First-principles data

Task: estimate the CHGNet 0.3.0 (machine-learned potential) result for VNb4TaN6 (P-6, No. 174) (+1% uniaxial strain parallel to [1-100]).
Answer: energy relative to the unstrained structure -0.241 meV atom⁻¹ and axial stress under uniaxial loading (tensile positive) 0.012 GPa

Q: What does DFT-PBE give for Co4CrLa (Immm, No. 71)?
A: The enthalpy of formation is 0.1 eV per atom.

Task: estimate the DFT-PBEsol result for CdZnO2 (P4/mmm, No. 123) (+1.2% biaxial strain parallel to (100)).
Answer: mean atomic volume 12 Å3/atom

Q: What does GFN1-xTB (tight binding) give for Sn3Si5Ge8 (Cm, No. 8) (ordered Cm structure with 50% unlike-atom pairs)?
A: The G_Hill is 32.35 GPa, the VRH Young's modulus is 84.54 GPa, the ν (Hill average) is 0.306, the Vickers hardness predicted by an empirical model is 4.886 GPa, the longitudinal sound velocity vl (polycrystalline) is 5.057 km s⁻¹ and the S-wave velocity of the polycrystalline material is 2.671 km s⁻¹.

Task: estimate the PET-OMat-S (machine-learned potential) result for In2B3Al3N8 (Pm, No. 6) (remark: without LO-TO splitting).
Answer: highest-frequency Γ mode without LO–TO splitting 1049 cm^-1

Q: What does DFT-HSE06 give for a 2D sheet of MnPS3 (remark: not the ground state)?
A: The valence band maximum below the vacuum level is 6.4 eV.

Task: estimate the PBE+D3(BJ) result for In4TeSeS2 (P3m1, No. 156) (remark: doubtful: the gap is so narrow that the bands may be inverted).
Answer: conduction-band effective mass 0.07 mₑ

Q: What does PET-OMat-S (machine-learned potential) give for Li3AuCl4 (I4/mmm)?
A: The bulk modulus K is 32 GPa.

Q: What does DFT (LDA) give for alpha-cristobalite SiO2 (P4_12_12, No. 92)?
A: The G_Hill is 39.40 GPa, the VRH Young's modulus is 74.63 GPa, the elastic tensor component C11 is 72.28 GPa, the elastic tensor component C12 is 4.91 GPa and the elastic tensor component C13 is 0.64 GPa.
Experimentally, SiO2 (P41212) has a shear modulus of 39.1 GPa (single crystal, Brillouin scattering), a Young's modulus of 65.17 GPa (α-cristobalite, 298 K, isotropic aggregate average from single-crystal elastic constants), a C11 of 59.4 GPa (single crystal, Brillouin scattering), a C12 of 3.8 GPa (single crystal, Brillouin scattering) and a C13 of -4.4 GPa (Brillouin scattering).

Task: estimate the PBE+D3 result for Si2CGe (R3m, No. 160).
Answer: enthalpy of formation 0.4 eV per atom

Q: What does PET-OMat-S (machine-learned potential) give for TiNbCP (R3m)?
A: The bulk modulus K is 192 GPa.

Q: What does PET-MAD-S 1.6+D3(BJ) (machine-learned potential) give for Mo2S3Se (P3m1) (+1.2% uniaxial strain along [11-20])?
A: The energy relative to the unstrained structure is 1.516 meV atom⁻¹ and the axial stress under uniaxial loading (tensile positive) is 2.235 GPa.